First-principles data

Formula	Space group	System	Method	Volume [Å³/atom]	lab value
LiPZn	F-43m, no. 216	at 8 GPa	PBEsol+D3(BJ)	13.5	LiPZn (F-43m) at ambient pressure: volume 16.08 Å³/atom (diffraction)
CsCl-type MgRh	Pm-3m	-	MACE-MPA-0 (machine-learned potential)	15.4	volume 14.88 Å³/atom (diffraction)
hcp Sc	P63/mmc	-1.5% uniaxial strain along [0001]	PBEsol	23.4	unstrained Sc (P63/mmc): volume 24.81 Å³/atom (diffraction)
rock salt FK	-	-	PBEsol	18.7	volume 19.11 Å³/atom (diffraction)
zinc blende AlP	F-43m, no. 216	+1.5% biaxial strain in the (001) plane	PBEsol	20.7	-
Ti2Ga	P63/mmc	-4.5% biaxial strain in the (0001) plane	MACE-MPA-0 (machine-learned potential)	15.2	unstrained Ti2Ga (P63/mmc): volume 16.15 Å³/atom (diffraction)
NiSiTi	F-43m, no. 216	at 15 GPa	PBEsol	13.0	NiSiTi (Pnma) at ambient pressure: volume 13.19 Å³/atom (diffraction)
CInNb2 MAX phase	-	-	PBEsol	15.5	-
beta-cristobalite O2Si	I-42d, no. 122	+2.25% biaxial strain in the (001) plane	r²SCAN	15.6	unstrained O2Si (P3221): volume 12.57 Å³/atom (diffraction)
Al	Fm-3m, no. 225	+2% uniaxial strain along [001]	r²SCAN	16.0	unstrained Al (Fm-3m): volume 16.41 Å³/atom (diffraction)
NbGa3	I4/mmm	-	r²SCAN	15.7	volume 15.65 Å³/atom (293 K, diffraction)
3C-CSi	-	-1.6% uniaxial strain along [110]	r²SCAN	10.3	unstrained CSi (F-43m): volume 10.35 Å³/atom (diffraction)
Nb2TaTi	P4mm, no. 99	-	PBE	17.9	-
GeMoSi	I4mm, no. 107	-	PBE	14.5	-
vacancy-ordered double perovskite Cl6Rb2Ti	Fm-3m, no. 225	-	PBEsol	26.8	volume 27.13 Å³/atom (diffraction)
Cu3Au	Fm-3m	-	PBE	13.6	Cu3Au (Pm-3m): volume 13.08 Å³/atom (diffraction)
Li3Sb	Fm-3m, no. 225	+1% uniaxial strain along [111]	vdW-DF-cx	18.0	unstrained Li3Sb (Fm-3m): volume 17.75 Å³/atom (diffraction)
B2 AlCo	-	+1% uniaxial strain along [001]	optB86b-vdW	11.4	-
Ru	Fm-3m, no. 225	-	r²SCAN	13.6	Ru (P63/mmc): volume 13.57 Å³/atom (diffraction)
B2 MgAg	Pm-3m	+0.8% biaxial strain in the (110) plane	PBE	18.7	unstrained MgAg (Pm-3m): volume 17.64 Å³/atom (diffraction)
zinc-blende ZnS	F-43m	-	PBE	20.2	volume 19.09 Å³/atom (diffraction)
N4TiZr3	Pm-3m, no. 221	-	PET-OMat-S (machine-learned potential)	11.6	-
Ag2AuSn	P-6m2, no. 187	-	r²SCAN	19.5	-
ZB AsGa	-	+1.2% uniaxial strain along [110]	rSCAN	23.1	unstrained AsGa (F-43m): volume 22.59 Å³/atom (diffraction)
scheelite-type INaO4	-	-	PBE	15.0	volume 14.18 Å³/atom (diffraction)
BeZnSeTe	R3m	+1% uniaxial strain along [0001]	MACE-MPA-0 (machine-learned potential)	23.4	-
α-Ta	-	+0.5% biaxial strain in the (001) plane	PBEsol	17.7	unstrained Ta (Im-3m): volume 18.06 Å³/atom (diffraction)
In4P3As	P-4m2	-	GFN1-xTB (tight binding)	26.9	-
wurtzite InN	P6_3mc, no. 186	+3% biaxial strain in the (0001) plane	r²SCAN	16.1	unstrained InN (P63mc): volume 15.39 Å³/atom (diffraction)
C2LuNi	Amm2, no. 38	-	PBE	11.7	-
zinc blende BP	-	-2.4% biaxial strain in the (001) plane	PBEsol	11.1	unstrained BP (F-43m): volume 11.68 Å³/atom (diffraction)
AlB2-type B2Y	-	+1% uniaxial strain along [11-20]	MACE-MPA-0 (machine-learned potential)	12.0	unstrained B2Y (P6/mmm): volume 11.98 Å³/atom (diffraction)